compound	symmetry	theory	volume [Å³/atom]	lab value
CuF	F-43m, #216	optB86b-vdW	14.0	-
3R-AgInO₂	-	r2SCAN0	14.5	volume = 14.63 Å³/atom (diffraction)